With r2SCAN+SOC, we obtain for a neutral V_As center (site 3 of 4) in rhombohedral In7PAs4Sb2 (R3m, rhombohedral) (42-site supercell, all Δμ = 0 relative to the elemental phases) (remark: doubtful: it includes the strain energy of another functional's geometry) an E_f of 2.54 eV. With HSEsol+SOC, we obtain for orthorhombic silver antimony sulfide (Pnma, orthorhombic) a computed direct gap Eg,dir of 1.866 eV. Measurements on AgSbS2 (miargyrite, monoclinic, Cc) find a band gap of 1.72 eV (powder, diffuse reflectance spectroscopy). With HISS, we obtain for the (100) surface of YCu4Zn2 (I4/mmm) (15.9 Å film) (remark: doubtful: it includes the strain energy of another functional's geometry) an E_surf of 1.38 J m-2. Calculations on a (11-20)-oriented trigonal VTi3C2Sb2 surface (P3m1, trigonal) (film thickness 4.8 Å) with r2SCAN meta-GGA yield a DOS near EF (about ±0.2 eV) of 0.537 states/eV per atom.